DFT results

Crystal & Space group & Case & Theory & Result & lab value \\
\hline
rhombohedral Ni$_{2}$Te$_{3}$ & R$\bar{3}$m & P = 4.5 GPa & MS-PBEl & mean density of states in a window of roughly ±0.2 eV centred on E$_{F}$ 0.531 states/eV per atom & - \\
tetragonal SeO$_{2}$ & I4$_{1}$/amd & - & rev-vdW-DF2 & atomic volume 13.2 A^3/atom & SeO2 (P42/mbc): volume 14.75 Å³/atom (286 K, diffraction) \\